With PBEsol, we obtain for ZrAl2SrO6 (space group Imm2) an electron effective mass m* of 1.17 m_e. Calculations on NiSrGe2O6 (space group C2/c) with r2SCAN yield a maximum local spin moment of 1.710 Bohr magnetons. With GW (G0W0 from PBE), we obtain for NbYO4 (space group P21) a calculated min. direct gap of 4.242 eV. Measurements on NbYO4 (C2/c) find a band gap of 4.1 eV (powder, absorption edge and luminescence excitation). With SevenNet-0 (machine-learned potential), we obtain for ZnMgNF (space group P3m1) a mean atomic volume of 14 A^3/atom. With SevenNet-l3i5 (machine-learned potential), we obtain for Zn3CdO4 (space group C2/m) (on the lattice of MgZn3O4) (remark: without LO-TO splitting) a highest-frequency Γ mode without LO–TO splitting of 534 cm^-1. With PBE, we obtain for Ga3Pt5 (space group Cmmm) (at 15 GPa) a d_max from Pt to its first coordination shell of 3.102 Å and a ΔV/V of -6.422 %. With PBE+D3(BJ), we obtain for HgZnI4 (space group P-4m2) a formation energy from the elements of -0.7 eV per atom. Calculations on ZnS (space group P3m1) (+2.4% biaxial strain in the (0001) plane) with PBE yield an electron effective mass m* of 0.16 m_e. In the lab, unstrained ZnS (phase not stated) shows an electron mass of 0.28 m_e (300 K). Calculations on GaTlZnO4 (space group R3m) (-1% uniaxial strain along [11-20]) with vdW-DF-cx (remark: doubtful) yield a hole effective mass (harmonic mean over directions) of 0.577 m_e. Calculations on Na2SO (space group P31m) with PBE0@PBE yield a calculated min. direct gap of 3.624 eV. Calculations on Sn6PbSi3 (space group Cm) (-3% uniaxial strain along [100]) with PBEsol+D3(BJ) yield a density of states within about 0.2 eV of the Fermi energy of 0.049 states/eV per atom. With LDA, we obtain for MgZnSe2 (space group Fd-3m) a relative energy E_rel (reference: R-3m ordering) of -0.023 meV atom⁻¹. With PET-OMat-S (machine-learned potential), we obtain for Ru2GeSi (space group P21) (remark: without LO-TO splitting) a highest-frequency Γ mode without LO–TO splitting of 409 cm^-1. Calculations on Ge3Si3N8 (space group Cc) (+4.5% shear strain between [010] and [001]) with PBEsol yield an E_strain of 7.049 meV atom⁻¹ and a shearing stress of 4.368 GPa. With PET-MAD-S 1.6 (machine-learned potential), we obtain for SnSi5C6 (space group P3m1) (+1.5% biaxial strain in the (10-10) plane) a mean atomic volume of 12 A^3/atom. With PBEsol, we obtain for Tl2ClBr (space group R-3m) a calculated min. direct gap of 1.939 eV. Calculations on CdSrCuO3 (space group Imm2) with SevenNet-l3i5 (machine-learned potential) yield a frequency of the lowest Γ-point optical mode (negative values denote imaginary frequencies) of -118.2 cm^-1. Calculations on SnCd2Ag4Ca (space group R-3m) with PBE yield a formation energy from the elements of -0.1 eV per atom. Calculations on a sheet of ZrSnSe4 (+3% biaxial strain in its plane) with r2SCAN (remark: without LO-TO splitting) yield a highest-frequency Γ mode without LO–TO splitting of 241 cm^-1. With PBE0@PBE, we obtain for Al2GaP3 (space group Cm) (+1.5% uniaxial strain along [001]) a calculated min. direct gap of 3.185 eV. Calculations on MnTe (space group Cmcm) (+4.5% biaxial strain in the (001) plane) with HSE06 yield a maximum local spin moment of 4.368 Bohr magnetons. In the lab, unstrained MnTe (NiAs type, P63/mmc) shows an ordered moment of 5 μB (for Mn). With PBEsol, we obtain for Al4PAs3 (space group Amm2) (-0.8% biaxial strain in the (001) plane) a lattice parameter a of 3.953 Å, a unit cell dimension b of 7.902 Å, a unit-cell parameter c of 11.35 Å, a theoretical density of 3.408 g/cc, a mean nearest-neighbour (NN) spacing of 2.413 Å and a minimum distance from Al to its nearest neighbors of 2.387 Å. Calculations on SnGe6Si (space group P3m1) (-1.5% uniaxial strain along [0001]) with GFN1-xTB (tight binding) yield a mean atomic volume of 25 A^3/atom. Calculations on GaAlO3 (space group Cm) with PBEsol yield an average distance from the Ga site to the atoms in its nearest-neighbour shell of 2.024 Å. Calculations on Al2Ca (space group I4/mmm) (on the lattice of CaCd2) with MS2 (remark: doubtful) yield a density of states within about 0.2 eV of the Fermi energy of 0.428 states/eV per atom. Calculations on AlInSb2 (space group P3m1) with PBEsol yield a single-crystal elastic constant C13 of 25.12 GPa, a single-crystal elastic constant C33 of 97.41 GPa, a single-crystal elastic constant C44 of 19.08 GPa, a Poisson's ratio νH in the Hill approximation of 0.285, a Vickers hardness (empirical model) of 3.620 GPa and a polycrystalline longitudinal elastic wave velocity vl of 3.987 km/s. Calculations on a free-standing 2D crystal of GeSe with r2SCAN (remark: doubtful) yield an electron affinity of 3.7 eV. Calculations on GaCu3N (space group Pm-3m) (at 2.5 GPa) with PBEsol yield a density of states within about 0.2 eV of the Fermi energy of 0.369 states/eV per atom. With CHGNet 0.3.0 (machine-learned potential), we obtain for hexagonal Li3P (+1% biaxial strain in the (0001) plane) an E_strain of 0.741 meV atom⁻¹ and a ⟨σ∥⟩ (tension positive) of 0.831 GPa. With PBE, we obtain for CaMgNH (space group I41md) a modulus of rigidity (Hill average) of 54.63 GPa, a Young's modulus E in the Hill approximation of 129.2 GPa, a single-crystal elastic constant C11 of 162.2 GPa, a single-crystal elastic constant C12 of 39.39 GPa and a single-crystal elastic constant C13 of 32.93 GPa. Calculations on LT-PtTiGe with PBE (remark: without LO-TO splitting) yield a highest-frequency Γ mode without LO–TO splitting of 237 cm^-1. With PBEsol, we obtain for Ru2LaNaO6 (space group Imm2) (remark: doubtful) a mean atomic volume of 11 A^3/atom.